First-principles data

- CrCo2 (Cm), at 12 GPa: r²SCAN (remark: doubtful) net magnetic moment μ 0.55 μB per atom
- CoNi12Ga3 (P4/mmm): MACE-MPA-0 (machine-learned potential) C44 116.4 GPa, Poisson's ratio (Voigt–Reuss–Hill average) 0.302, aggregate compressional wave velocity V_P 5.747 km/s, isotropic aggregate V_S 3.062 km/s, Debye temperature from elastic constants 453.2 K
- Zr2S3 (C2/m), -2.25% uniaxial strain along [100], other dimensions held: SevenNet-0 (machine-learned potential) strain energy per atom 4.420 meV atom⁻¹, axial stress under uniaxial loading (tensile positive) -3.092 GPa
- SnSi4C5 (Cm, #8): HSE06@PBE calculated band gap 1.86 eV
- wolframite InTaO4 (P2/c), -2% uniaxial strain along [100]: LAK V/N 12.3 Å³ per atom; vs observed: unstrained InTaO4 (P2/c): volume 11.98 Å³/atom (diffraction)
- strontium aluminum niobium oxide Sr2AlNbO6 (P4/mmm, #123), P4/mmm site ordering, fraction of unlike pairs = 67%: GAM V/N 12.3 Å³ per atom
- Ni2SiO4 spinel, +1% equibiaxial strain in (001): rigid-ion Morse (force field) V/N 9.6 Å³ per atom; vs observed: unstrained Ni2SiO4 (Fd-3m): volume 9.30 Å³/atom (296 K, diffraction)
- Hf6CrSn2 (P-62m), +3.6% biaxial strain in the (10-10) plane: r²SCAN electronic density of states near the Fermi level (within about 0.2 eV) 0.710 states/eV per atom, strain energy per atom 17.59 meV atom⁻¹, mean in-plane normal stress in the tension-positive convention 4.719 GPa
- Pt-Mg compound Pt3Mg7 (Im-3m, #229): MACE-MPA-0 (machine-learned potential) (remark: without LO-TO splitting) highest optical phonon frequency at Γ 297 cm-1
- Al8P4As3Sb (P3m1, #156): r²SCAN CBM effective mass 0.39 mₑ
- Nb5Mn3 (P4/mmm): PET-OMat-S (machine-learned potential) C44 61.37 GPa, Poisson's ratio (Voigt–Reuss–Hill average) 0.339, aggregate compressional wave velocity V_P 5.768 km/s, isotropic aggregate V_S 2.846 km/s, Debye temperature from elastic constants 381.3 K
- Fe-Ru-Cu compound Fe2Ru9Cu (P4/mmm, #123), fixed Fe2Ni9Cu cell: PBEsol electronic density of states near the Fermi level (within about 0.4 eV) 0.891 states/eV per atom
- Zr3S4Te2 (C2/m, #12): r2SCAN+D3(BJ) V/N 26.5 Å³ per atom
- In2SnTe (I-42d): OFR2 (remark: doubtful: it includes the strain energy of another functional's geometry) E_form -0.18 eV atom⁻¹
- CuHgScTe3 (Cm): PBEsol softest optical mode frequency at q = 0 (negative if unstable) 26.15 cm-1
- orthorhombic PdSi, +0.75% axial strain in the [010] direction: optB88-vdW electronic density of states near the Fermi level (within about 0.2 eV) 0.240 states/eV per atom
- HfTaSeTe3 (Pm): rVV10 electronic density of states near the Fermi level (within about 0.2 eV) 0.502 states/eV per atom, Hill shear modulus 21.44 GPa, E_VRH 52.92 GPa, Poisson's ratio (Voigt–Reuss–Hill average) 0.234
- Nb-Cu compound Nb7Cu (I4/mmm, #139), under +5.4% shear between [001] and [100]: HSE06 calculated band gap 0.00 eV
- Cu2SO3 (P21/c), +1.6% biaxial strain in the (010) plane: PBEsol calculated smallest direct gap 1.777 eV
- Ga2GeO5 (Cmcm): SevenNet-l3i5 (machine-learned potential) E_form -1.72 eV atom⁻¹
- In5AlP5Sb (P3m1, #156): PBEsol C44 25.43 GPa, Poisson's ratio (Voigt–Reuss–Hill average) 0.301, Vickers hardness (empirical model) 4.372 GPa, aggregate compressional wave velocity V_P 4.656 km/s, isotropic aggregate V_S 2.486 km/s, Debye temperature from elastic constants 279.3 K
- Pd10CdGaAs2 (Pmmm): PBEsol V/N 15.5 Å³ per atom
- Pd-Ni-Al compound PdNi2Al (P4/mmm, #123): LDA net magnetic moment μ 0.07 μB per atom
- Sn2Ta2S5Se3 (P3m1, #156), 3 GPa: LDA electronic density of states near the Fermi level (within about 0.4 eV) 0.322 states/eV per atom
- Sr-Rh-Al compound Sr2RhAl (R3m, #160): LDA electronic density of states near the Fermi level (within about 0.2 eV) 0.717 states/eV per atom, average electron speed at the Fermi level 4.002 10⁵ m/s
- SnC8Si3 (P3m1, #156): PBEsol ρ 4.299 g cm⁻³, average nearest-neighbor distance ⟨d_NN⟩ 1.739 angstrom, a-axis length 2.783 angstrom, c-axis lattice parameter 17.22 angstrom, mean bond length between the C site and its 4 nearest neighbours 1.725 angstrom
- scandium chromium nitride Sc3CrN (Pm-3m, #221): MN15-L (remark: not the ground state) net magnetic moment μ 1.22 μB per atom
- ruthenium bismuth bromide RuBi4Br2 (I4/m, #87), +2% equibiaxial strain in (110): vdW-DF-cx (remark: doubtful: the cells may differ in a second way, such as a distortion that only some of them made, so their differences needn't come from the stated change) CBM effective mass 0.54 mₑ
- ZrSe2 (R-3m): TPSS (remark: doubtful: it includes the strain energy of another functional's geometry) E_form -1.40 eV atom⁻¹
- KNaBeGeCl6 (R3, #146), -2% equibiaxial strain in (0001): r2SCAN+D3(BJ) calculated smallest direct gap 4.786 eV
- half-Heusler LuNiSb (F-43m): r²SCAN V/N 20.2 Å³ per atom; vs observed: volume 20.04 Å³/atom (diffraction)
- lead titanium oxide Pb2TiO4 (I4/mmm, #139), 9 GPa: HSE06 V/N 13.2 Å³ per atom